Computed values

GGA-PBE predicts that K₂TaNbO₆ (Pmm2) ((1+1) SL) has a theoretical density of 5.619 g cm⁻³, a mean nearest-neighbour distance of 2.103 Å, an a-axis length of 4.007 Å, a unit-cell parameter b of 5.740 Å, a unit-cell parameter c of 5.757 Å and a mean separation ⟨d⟩ between niobium and its 6 closest neighbors of 2.026 Å.

GGA-PBEsol predicts that Zn2SnSiO6 (R3) has an a-axis length of 5.076 Å, a unit-cell parameter c of 13.27 Å, a theoretical density of 6.284 g cm⁻³, a mean nearest-neighbour distance of 1.867 Å and a mean separation ⟨d⟩ between zinc and its 3 closest neighbors of 1.973 Å.

GGA-PBEsol gives PdCoGeSi (Pm) a calculated energy band gap of 0.00 eV.

GGA-PBEsol predicts that Zr4CN3 (C2/m) has an electronic density of states near the Fermi level (within about 0.4 eV) of 0.288 states/eV per atom.

MACE-MPA-0 (machine-learned potential) predicts that AgAuCu2Sn2 (P4/mmm) (2 + 2 superlattice) has a bulk modulus K of 72 GPa.

GGA-PBEsol predicts that wurtzite GaAs (P6₃mc) has a bulk modulus K of 71 GPa. Experiment gives GaAs (F-43m) a bulk modulus of 75.4 GPa (298 K, adiabatic).

PET-MAD-S 1.6 (machine-learned potential) gives ordered InP₀.₅Sb₀.₅ (P-4m2) a heat of formation of -0.25 eV/atom.

HSE06 hybrid DFT gives a sheet of BiSbSeTe2 a calculated Eg^dir of 1.453 eV.

GGA-PBE predicts that Al2Ga2P3As (Pm) (2 + 2 superlattice) has a V/N of 21.5 Å^3/atom.

r2SCAN meta-GGA gives Pb₂Cd₂Se₂TeS (Pc) ((2+2) SL) a V/N of 27.3 Å^3/atom.

PBE+D3(BJ) predicts that Zn₄SeSTe₂ (P3m1) ((1+1) SL) has a V/N of 24.6 Å^3/atom.

optB86b-vdW gives a sheet of WSeTe (remark: doubtful: it includes the strain energy of another functional's geometry) a heat of formation of -0.18 eV/atom.

PET-OMat-S+D3(BJ) (machine-learned potential) predicts that BaSrMnWO6 (R-3m) (2 + 2 superlattice) has a V/N of 13.7 Å^3/atom.

RPBE gives GdLaO₃ (P3m1) a net magnetic moment μ of 1.40 Bohr magnetons per atom.

PBE+D3(BJ) predicts that an isolated sheet of ScSbSeTe₂ (parallel bilayer, Se-on-Te stacking) (remark: doubtful) has a CBM depth below vacuum of 5.17 eV.

AM05 predicts that NaAgAu₂O₂ (Cmme) ((1+1) SL) has a CBM effective mass of 0.92 m_e.

GGA-PBEsol gives MnCo₂Ni (P3m1) a theoretical density of 9.381 g cm⁻³, a mean nearest-neighbour distance of 2.405 Å, an a-axis length of 2.448 Å, a unit-cell parameter c of 7.894 Å and a mean separation ⟨d⟩ between manganese and its 12 closest neighbors of 2.429 Å.

r2SCAN meta-GGA predicts that Sr₂N (R-3m) has an electronic density of states near the Fermi level (within about 0.4 eV) of 0.298 states/eV per atom.

GGA-PBEsol gives AgAlSeS (I212121) (1 + 1 superlattice) (remark: doubtful) a harmonic mean of the directional hole effective masses of 0.531 m_e.

SevenNet-0 (machine-learned potential) gives TaNbCN (P3m1) (2 + 2 superlattice) a heat of formation of -0.76 eV/atom.

GGA-PBE gives Ga₃AlP₂SbAs (Cm) ((3+3) SL) a V/N of 23.6 Å^3/atom.

GGA-PBEsol predicts that Ag₂GaAlS₄ (I-4) has a harmonic mean of the directional hole effective masses of 0.516 m_e.

MACE-MPA-0 (machine-learned potential) gives HfZrCN (P-6m2) ((4+4) SL) a heat of formation of -1.26 eV/atom.

DFT-LDA predicts that 2H-WSe2 (P63/mmc) has a harmonic mean of the directional hole effective masses of 0.834 m_e. Measurements on WSe2 (2H (Bernal-stacked) bilayer, P63/mmc) find a hole mass of 0.38 m_e (few layers, 2 layers, scanning SET compressibility).